DFT results

## RuIr2 [Cmcm]
hybrid DFT (HSE06) results
theoretical band gap: 0.00 eV

## Y3AgAl3Ge2 [P-62m]
PET-MAD-S 1.6 (machine-learned potential) results
remark: without LO-TO splitting
top optical phonon: 274 cm-1

## Ga2Se3 [Cm]
DFT (LDA) results
energy of formation: -0.54 eV/atom
lab value: Ga2Se3 (phase not stated): formation enthalpy -406 kJ/mol (298 K, emf cell)

## cinnabar-type HgSe, under biaxial strain of +3% in the (11-20) plane
r2SCAN+D3(BJ) results
volume: 27.5 Å³/atom
lab value: unstrained HgSe (F-43m): volume 28.07 Å³/atom (diffraction)

## VNa3S2Se2 [Cmm2, no. 35]
r2SCAN+D3(BJ)-ATM results
highest zone-centre vibration of the computed cell: 487.1 cm⁻¹

## Ni10PtFe [C2/m, no. 12]
EAM (force field) results
lowest optical phonon at the zone centre (negative if imaginary): 86.20 cm⁻¹

## NbTaSi2C4 [P3m1, no. 156], under biaxial strain of -1.5% in the (10-10) plane
DFT (PBEsol) results
density of states within about 0.2 eV of the Fermi level: 0.350 states/eV per atom
energy relative to the unstrained cell: 7.425 meV/atom
mean in-plane stress, positive in tension: -6.716 GPa

## GeSi7 [I-42m], +2% biaxial strain in the (001) plane
revTPSS results
volume: 20.7 Å³/atom

## V3MnSe8 [P-3m1, no. 164]
hybrid DFT (HSE06) results
theoretical band gap: 0.00 eV

## AlGa5P2As4 [R3, no. 146]
hybrid DFT (HSE06) results
lattice constant a: 6.851 Å
lattice constant c: 19.55 Å
density: 4.623 g/cm³
mean distance to the nearest neighbour: 2.408 Å
mean distance from Ga to its 4 nearest neighbours: 2.430 Å

## rock-salt ZrC [Fm-3m, no. 225]
DFT (PBEsol) results
phonon-limited resistivity at 300 K: 16.2 μΩ cm
lab value: resistivity 42 μΩ cm (298 K)

## Sn2SSeTe2 [P3m1, no. 156], under biaxial strain of +2% in the (0001) plane
rVV10 results
remark: doubtful: it relaxed to a cell whose proportions differ from the given one's by over 8%
density of states within about 0.2 eV of the Fermi level: 0.437 states/eV per atom
energy relative to the unstrained cell: 3.915 meV/atom
mean in-plane stress, positive in tension: 1.105 GPa

## In3Al2AsSb4 [R3m]
r2SCAN+SOC results
energy of formation: -0.28 eV/atom

## Ti2Rh [Fd-3m]
PET-OMat-S (machine-learned potential) results
lowest optical phonon at the zone centre (negative if imaginary): -138.6 cm⁻¹

## pyrite-type Ir3Te8 [R-3, no. 148]
DFT (PBEsol) results
elastic constant C33: 145.3 GPa
elastic constant C44: 68.20 GPa
Poisson's ratio (Hill average): 0.213
longitudinal speed of sound in a polycrystal: 3.912 km/s
transverse speed of sound in a polycrystal: 2.361 km/s
elastic Debye temperature: 269.5 K

## Mg3Hg2S4Se [R3m, no. 160]
DFT (PBEsol) results
theoretical band gap: 0.22 eV

## Zr2MoMg [P4/mmm]
hybrid DFT (HSE06) results
density of states within about 0.2 eV of the Fermi level: 0.709 states/eV per atom
mean Fermi velocity: 3.862 10⁵ m/s

## Sc4ZrC4 [I4/m]
hybrid DFT (HSE06) results
density of states within about 0.2 eV of the Fermi level: 0.524 states/eV per atom

## W2SrBa2O9 [R-3m, no. 166], +2.25% shear, axes [1-100] and [0001]
DFT (r2SCAN) results
energy relative to the unstrained cell: 1.226 meV/atom
shear stress: 1.278 GPa

## Li3H3I2ClBr3 [Cm, no. 8], +1% biaxial (001) strain at constant perpendicular cell length
r2SCAN+D3(BJ)-ATM results
mean electronic relative permittivity: 2.772
long-wavelength refractive index (mean over directions): 1.665

## Ta2MoLi [P4/mmm]
PET-MAD-S 1.6 (machine-learned potential) results
elastic constant C44: 50.63 GPa
Poisson's ratio (Hill average): 0.329
longitudinal speed of sound in a polycrystal: 4.301 km/s
transverse speed of sound in a polycrystal: 2.171 km/s
elastic Debye temperature: 285.6 K

## PtNb [Amm2, no. 38]
r2SCAN+rVV10 results
remark: doubtful: it includes the strain energy of another functional's geometry
energy of formation: -0.55 eV/atom

## ZnCu2Br4 [I-42m, no. 121]
MACE-MPA-0+D3(BJ) (machine-learned potential) results
remark: without LO-TO splitting
top optical phonon: 201 cm-1

## AlB5N6 [P3m1], at 10 GPa
TPSS results
volume: 6.5 Å³/atom